First-principles data

Crystal  Case  Theory  Aqueous decomposition free energy ΔG<sub>pbx</sub> at −0.8 V and pH 12 [eV atom⁻¹]  Fraction of non-O, non-H atoms dissolved or released as gas at pH 12 and −0.8 V [%]  Pilling–Bedworth ratio for the O-containing solids formed at pH 12 and −0.8 V
Ni<sub>3</sub>Mg<sub>2</sub>Si Laves phase  pH: 12  a Pourbaix diagram (r2SCAN, with tabulated energies of ions and oxides)  0.75  17  0.00